Computed values

Formula & Space group & Case & Theory & Remark & Result & measured \\
\hline
14H-SiC & - & (0001) biaxial strain, ε = +3% & PET-OMat-S (machine-learned potential) & - & volume 11 Å³/atom & unstrained SiC (P3m1): volume = 10.35 Å³/atom (diffraction) \\
Sn$_{3}$Zn$_{2}$CdS$_{3}$Se$_{3}$ & P31m & - & HSE06@PBE & - & calculated band-gap energy 1.3 eV & - \\
Mg$_{2}$SnSiN$_{4}$ & I-4 & (100) biaxial strain, ε = +3% & PBEsol+D3(BJ) & - & calculated band-gap energy 1.9 eV & - \\
YAlO$_{3}$ & C2/m & - & DFT-PBE & - & calculated band-gap energy 4.0 eV & - \\
In$_{3}$GaTe$_{2}$Se$_{2}$ & F222 & (100) biaxial strain, ε = +0.5% & DFT-PBE & - & strain energy 0.038 meV atom⁻¹; average in-plane normal stress (+ tensile, − compressive) 0.202 GPa & - \\
Mo$_{3}$WTe$_{8}$ & Imm2 & (010) biaxial strain, ε = +2% & rev-vdW-DF2 & - & volume 26 Å³/atom & - \\
NiSnBr$_{6}$ & R3 & - & DFT (LDA) & - & volume 26 Å³/atom & - \\
InCr$_{2}$FeO$_{4}$I$_{4}$ & - & atomically thin sheet & hybrid DFT (HSE06) & not the ground state & magnetic moment per atom 0.9 μB/atom & - \\
RuIrGeSi & Pmn2$_{1}$ & - & vdW-DF-cx & - & density of states within about 0.2 eV of the Fermi energy 0.314 states/eV per atom & - \\
hexagonal La$_{2}$O$_{3}$ & P-3m1 & -0.75% strain applied along the [1-100] axis & DFT (LDA) & - & volume 16 Å³/atom & unstrained La2O3 (Ia-3): volume = 18.62 Å³/atom (diffraction) \\
AlB2-type TiB2 & P6/mmm & -3% biaxial strain in the (11-20) plane & DFT-PBEsol & - & volume 8 Å³/atom & unstrained TiB2 (P6/mmm): volume = 8.59 Å³/atom (diffraction) \\
SrNiBO$_{4}$ & Ccc2 & - & DFT (r2SCAN) & - & maximum local spin moment 1.850 μB & - \\